compound, symmetry, system, theory, remark, result, measured
AlAgS₂(010) surface, "Pna2₁, No. 33", thickness t = 7.9 Å, mBEEF, doubtful: it includes the strain energy of another functional's geometry, surface energy 0.46 J/m², -
K2UO4, I4/mmm, -, MGGAC, -, computed band gap 2.12 eV, -
LaBS₃(100) surface, "P2₁/m, No. 11", thickness t = 20.1 Å, LDA, doubtful: it includes the strain energy of another functional's geometry, surface energy 0.33 J/m², -
AuV(010) surface, "P2₁/m, No. 11", thickness t = 8.2 Å, r2SCAN, -, surface energy 1.36 J/m², -
Y₆As₃TeS₂, "C2/m, No. 12", "neutral Te_As (site 1 of 2), supercell size: 36 atoms", PBEsol, doubtful: it relaxed to a cell whose proportions differ from the given one's by over 8%, density of states within about 0.4 eV of the Fermi level 0.344 states/eV per atom, -
ZrP, "R3m, No. 160", "S_P (site 2 of 2), 1/14 substitution", PBEsol, -, substitution energy -0.40 eV, -
SnPt₄Sc₅(101) surface, "P4/mmm, No. 123", thickness t = 12.8 Å, HSE06, -, work function 3.83 eV, -
CuAgSb(100) surface, "I4/mmm, No. 139", thickness t = 6.3 Å, PBEsol, -, density of states within about 0.2 eV of the Fermi level 0.424 states/eV per atom, -
CaAgGa4, C2/m, "(110) surface, 10.2 Å film", PBEsol, "doubtful: the cells may differ in a second way, such as a distortion that only some of them made, so their differences needn't come from the stated change", work function 4.13 eV, -
In₄P₃As(112̄0) surface, "R3m, No. 160", thickness t = 10.5 Å, r2SCAN, -, ionization potential 5.32 eV, -
Sn₅S₆, "C2/m, No. 12", -, r2SCAN, -, volume 26.8 Å³ per atom, -
Co₂MgP₂, "Fmmm, No. 69", -, r2SCAN, -, elastic Debye temperature 558.5 K, -
Sc3Ag4Ge2, P31m, -, OFR2, -, density of states within about 0.4 eV of the Fermi level 0.466 states/eV per atom, -
A15 Nb3Ga, Pm-3n, -, HISS, -, computed band gap 0.00 eV, "band gap 0 eV (A15, a metal, no gap)"
Bi₂LiK₂Rb₂Cs, "R3̄m, No. 166", -, PBEsol, -, computed band gap 0.28 eV, -
zircon-type VLuO₄, "I4₁/amd, No. 141", "Te_V, 1/8 substitution", r2SCAN, -, net spin moment of the cell 1 μB; largest spin moment on one atom 0.162 μB, -
Pt₄S₄Se₃Te, "P3m1, No. 156", "neutral Va_S (site 4 of 4), supercell size: 36 atoms", r2SCAN+rVV10, -, density of states within about 0.4 eV of the Fermi level 0.207 states/eV per atom, -
Sn₂Ta(100) surface, "Fddd, No. 70", thickness t = 7.0 Å, r2SCAN, -, work function 4.19 eV, -
Zr3Ti3GeSi2, P-62m, -, PET-MAD-S 1.6 (machine-learned potential), -, volume 18.0 Å³ per atom, -
AgAuMn(100) surface, "I4mm, No. 107", thickness t = 8.3 Å, PBEsol, -, net moment 1.41 μB per atom, -
Sn₂NiCo₃Y₄, "Cm, No. 8", -, PET-OMat-S (machine-learned potential), -, transverse speed of sound in a polycrystal 2.289 km/s; elastic Debye temperature 279.2 K, -
Cd2STe, Pmn21, "(100) surface, 6.5 Å film", PBEsol, -, electron affinity 3.92 eV, -
Al₆CuPt, "Pmmm, No. 47", "Zn_Al (site 1 of 3), 1/24 substitution", PBEsol, -, density of states within about 0.4 eV of the Fermi level 0.375 states/eV per atom, -
Hg₄Pd₃Zr, "I4/mmm, No. 139", -, PBEsol, -, energy of formation -0.12 eV per atom, -
Ca2PdAu, -, "(010) film, about 9 Å thick (on the ordered crystal's own axes)", HSE06, -, computed band gap 0.00 eV, -
Ti4Mo3Al9, P4/mmm, "V substituting for Ti (site 2 of 3), 1 in 8", r2SCAN, -, density of states within about 0.4 eV of the Fermi level 0.590 states/eV per atom, -
URbO₃, "Pm3̄m, No. 221", -, mTASK, -, largest spin moment on one atom 1.162 μB, "ordered moment 0.2 μB (for U, low-temperature neutron powder diffraction)"
BeSiSb₂(110) surface, "I4̄2d, No. 122", thickness t = 8.2 Å, LAK, -, ionization potential 4.90 eV, -
ZrHfBa₂S₆, "P4mm, No. 99", -, M08-SO, -, computed band gap 3.52 eV, -
SnSrRb₂Te₄(100) surface, "I4̄2m, No. 121", thickness t = 13.0 Å, rev-vdW-DF2, -, electron affinity 3.95 eV, -
AuPd₄(001) surface, "Immm, No. 71", thickness t = 20.8 Å, EAM (force field), -, surface energy 1.75 J/m², -
BiSeBr, "P6₃mc, No. 186", "freestanding sheet, 2 monolayers", LDA (VWN), -, computed smallest direct gap 1.405 eV, "BiSeBr (Pnma): smallest direct gap 1.54 eV (film, room-temperature photoluminescence peak)"